Simulation summary

Within GGA-PBE, Sc₃Ru₂CoGe₃ (space group Amm2) is found to have a largest spin moment on one atom of 0.000 μB.
InLiO (space group P4/mmm) (-2.25% biaxial strain in the (001) plane, other dimensions held) was studied in GGA-PBEsol (remark: without LO-TO splitting), where its highest zone-center phonon equals 377 cm⁻¹.
Within HSE06@PBE, cubic perovskite CsCdF₃ (space group Pm3̄m) (+2% biaxial strain in the (001) plane) is found to have a calculated band gap of 5.2 eV.
fluorite-type SnO2 (space group Fm-3m) was studied in GGA-PBEsol, where its volume equals 11 Å³ per atom. Experiment gives SnO2 (P42/mnm) a volume of 11.92 Å³/atom (diffraction).
Within PET-OMat-S (machine-learned potential), PtNi₃Si₄ (space group Pm) is found to have a volume of 13 Å³ per atom.
Within revPBE, Hf₂Zr₃NbN₆ (space group P3m1) (+1.2% shear strain between [1-100] and [0001]) is found to have a density of states within about 0.4 eV of the Fermi level of 0.281 states/eV per atom.
Within GGA-PBEsol, HgZn (space group P-6m2) is found to have a volume of 19 Å³ per atom.
B2 AgZn was studied in vdW-DF, where its volume equals 17 Å³ per atom. When it is measured, the volume is 15.72 Å³/atom (diffraction).
Within GGA-PBEsol, ordered Sn₀.₅Si₀.₂₅Ge₀.₂₅O₂ (space group Pmmm) (+0.5% uniaxial strain along [100]) is found to have a hole mass (harmonic mean over directions) of 1.661 m_e, an energy relative to the unstrained cell of 0.253 meV/atom and a uniaxial stress, positive in tension of 1.672 GPa.
Within GGA-PBEsol, HfZr (space group Cm) (on the lattice of HfTi) is found to have a mean distance to the nearest neighbour of 2.957 Å and a mean distance from the Zr site to its 12 nearest neighbours of 3.010 Å.
Within DFT-LDA, ZrPtS₄ (space group P2/m) (+3% uniaxial strain along [010]) is found to have an electron effective mass of 0.45 electron masses.
Within rev-vdW-DF2, TiSn₂S₃Se₃ (space group P3m1) is found to have a volume of 23 Å³ per atom.
Nb3Al5 (space group Pmmm) was studied in PET-OMAD-S (machine-learned potential), where its bulk modulus equals 129 GPa.
Within PET-OMat-S (machine-learned potential), Co₂NiPt (space group I4/mmm) is found to have a volume of 12 Å³ per atom.
Within DFT-LDA, YSc2In2N5 (space group R3m) is found to have a hole mass (harmonic mean over directions) of 0.409 m_e.
Cd₆ZnSTe₆ (space group Cm) (-0.5% biaxial strain in the (100) plane) was studied in Stillinger-Weber (force field), where its volume equals 32 Å³ per atom.
CoPtNi₂ (space group R3̄m) was studied in GGA-PBE, where its volume equals 12 Å³ per atom.
GaSb-I was studied in PET-MAD-S 1.6 (machine-learned potential), where its Vickers hardness (empirical estimate) equals 4.339 GPa, its longitudinal speed of sound in a polycrystal equals 3.976 km/s, its transverse speed of sound in a polycrystal equals 2.286 km/s and its elastic Debye temperature equals 246.3 K. Measurements on GaSb (F-43m) find a Knoop hardness of 448 kgf/mm² (single crystal), a longitudinal speed of sound of 4.3 km/s, a transverse speed of sound of 2.52 km/s and a Debye temperature of 266 K (zincblende, 300 K).
InBP₂ (space group P3m1) (+3% uniaxial strain along [0001]) was studied in DFT-LDA, where its calculated band gap equals 0.0 eV.
Within PET-OMat-S+D3(BJ) (machine-learned potential), Ti3GeO8 (space group Cm) (+1.5% biaxial strain in the (100) plane) is found to have an energy relative to the unstrained cell of 4.506 meV/atom and a mean in-plane stress, positive in tension of 4.173 GPa.
CsRbFeO₂ (space group P2₁2₁2₁) was studied in PBE+U, where its magnetic moment equals 0.0 μB per atom.
Within PET-MAD-S 1.6 (machine-learned potential), TlScF₄ (space group P4/mmm) (+1% uniaxial strain along [001]) is found to have an energy relative to the unstrained cell of 0.416 meV/atom and a uniaxial stress, positive in tension of 0.735 GPa.
A sheet of MoReS4 was studied in r²SCAN (remark: doubtful: it includes the strain energy of another functional's geometry), where its formation energy equals -0.7 eV per atom.
Within revPBE, ZnAl₂O₄ spinel (space group Fd3̄m) (-1.5% biaxial strain in the (001) plane) is found to have a calculated band gap of 4.0 eV.
Within r²SCAN, Na₆VO₅ (space group Cmcm) is found to have a largest spin moment on one atom of 0.990 μB.
K₂PtC₂ (space group P3̄m1) was studied in GGA-PBE, where its volume equals 24 Å³ per atom.
Within GGA-PBE, rock salt NbC is found to have a volume of 11 Å³ per atom. As measured, it has a volume of 11.16 Å³/atom (diffraction).
ordered Ge₀.₂₅Si₀.₇₅O₂ (space group P312) was studied in WC (remark: doubtful: it includes the strain energy of another functional's geometry), where its formation energy equals -2.3 eV per atom.
ordered SnSe₁.₅Te₀.₅ (space group P3̄m1) (on the lattice of Pt2Se3Te) was studied in r²SCAN+D3(BJ) (remark: doubtful), where its density of states within about 0.4 eV of the Fermi level equals 0.265 states/eV per atom.
ordered AlSb₀.₂₅As₀.₇₅ (space group P4̄3m) was studied in PBEsol+D3(BJ) (remark: without LO-TO splitting), where its highest zone-center phonon equals 391 cm⁻¹.
Within r²SCAN, SnGe2Si2 (space group R3m) (at 2 GPa) is found to have a calculated band gap of 0.3 eV.
YBiV₂O₈ (space group I4̄m2) (+3% biaxial strain in the (110) plane) was studied in GGA-PBEsol, where its strain normal to the (110) plane equals -4.244 %.